DFT results

| compound | symmetry | case | functional | remark | result | experimental value |
|---|---|---|---|---|---|---|
| K2 Sb2 Se1 Te3 | P1 | bismuth substitutional on tellurium (site 2 of 3), site fraction 1/12 | DFT-HSE06 | - | computed width of the largest electronic gap close to E_F 0.900 eV; computed electronic gap between occupied and empty levels 0.900 eV; net spin magnetic moment per cell 1 μB; maximum local spin moment 0.425 μB | - |
| Ba1 Br6 Ca2 | P-31m | - | DFT-r2SCAN | - | computed width of the largest electronic gap close to E_F 5.444 eV; computed electronic gap between occupied and empty levels 5.444 eV | - |
| ScZrTaO6 | P42nm | neutral Zr-on-Ta antisite, 36-atom cell | vdW-DF-cx | - | computed width of the largest electronic gap close to E_F 3.478 eV; computed electronic gap between occupied and empty levels 0.000 eV | - |
| Al1 In1 N8 Sc6 | Cm | neutral scandium-site vacancy (site 4 of 6), 32-atom host supercell | DFT-HSE06 | - | computed width of the largest electronic gap close to E_F 1.738 eV; computed electronic gap between occupied and empty levels 0.000 eV | - |
| stishovite (SiO2) | - | neutral oxygen-site vacancy, 24-atom host supercell | DFT-r2SCAN | - | computed width of the largest electronic gap close to E_F 4.245 eV; computed electronic gap between occupied and empty levels 4.245 eV | undoped SiO2 (P42/mnm): optical gap 8.75 eV (single crystal, 290 K, optical absorption threshold) |
| wolframite-type ScNbO4 | P2/c | - | DFT-HSE06 | - | computed width of the largest electronic gap close to E_F 5.129 eV; computed electronic gap between occupied and empty levels 5.129 eV | band gap 4.8 eV (monoclinic wolframite-type, powder, UV-vis diffuse reflectance) |
| Cd5 Mg1 S4 Te2 | P3m1 | selenium substitutional on tellurium (next to 4 Cd), site fraction 1/8 | TPSSh | - | computed width of the largest electronic gap close to E_F 0.921 eV; computed electronic gap between occupied and empty levels 0.921 eV | - |
| S8 Sn3 Ti1 | P-3m1 | selenium substitutional on sulfur (site 3 of 4), site fraction 1/24 | mBEEF | - | computed width of the largest electronic gap close to E_F 0.850 eV; computed electronic gap between occupied and empty levels 0.850 eV | - |
| kesterite Cu2ZnGeS4 | I-4 | silver substitutional on germanium, site fraction 1/5 | DFT-PBEsol | - | computed width of the largest electronic gap close to E_F 0.434 eV; computed electronic gap between occupied and empty levels 0.000 eV | undoped Cu2ZnGeS4 (I-4): band gap 2.11 eV (10 K, optical transmission) |
| Mg3Zn4S7 | Cm | neutral S vacancy (site 7 of 7), 42-atom cell | DFT-HSE06 | - | computed width of the largest electronic gap close to E_F 2.822 eV; computed electronic gap between occupied and empty levels 2.822 eV | - |
| Co1 F6 Li2 Mg1 | R3 | - | DFT (LDA) | doubtful | computed width of the largest electronic gap close to E_F 1.186 eV | - |
| Al5 In1 N5 P1 | Cm | neutral antisite phosphorus on the nitrogen sublattice (site 4 of 5), 36-atom host supercell | DFT-HSE06 | - | computed width of the largest electronic gap close to E_F 0.785 eV; computed electronic gap between occupied and empty levels 0.785 eV | - |
| As4 Ga2 Si1 Zn1 | I-42m | cadmium substitutional on gallium, site fraction 1/10 | DFT-HSE06 | - | computed width of the largest electronic gap close to E_F 1.592 eV; computed electronic gap between occupied and empty levels 0.000 eV | - |
| CuBS2 | I-42d | Re substituting for Cu, 25% Re | DFT-HSE06 | - | computed width of the largest electronic gap close to E_F 0.285 eV; computed electronic gap between occupied and empty levels 0.285 eV | undoped CuBS2 (I-42d): band gap 3.61 eV (powder, UV-Vis diffuse reflectance) |
| Mo1 S1 Se3 W1 | P2/m | arsenic substitutional on selenium (site 3 of 3), site fraction 1/12 | HSE06+D3(BJ) | - | computed width of the largest electronic gap close to E_F 0.774 eV; computed electronic gap between occupied and empty levels 0.000 eV | - |
| Ga1 In1 Li2 Se4 | I-4 | neutral indium-site vacancy, 40-atom host supercell | DFT-r2SCAN | - | computed width of the largest electronic gap close to E_F 0.828 eV; computed electronic gap between occupied and empty levels 0.000 eV | - |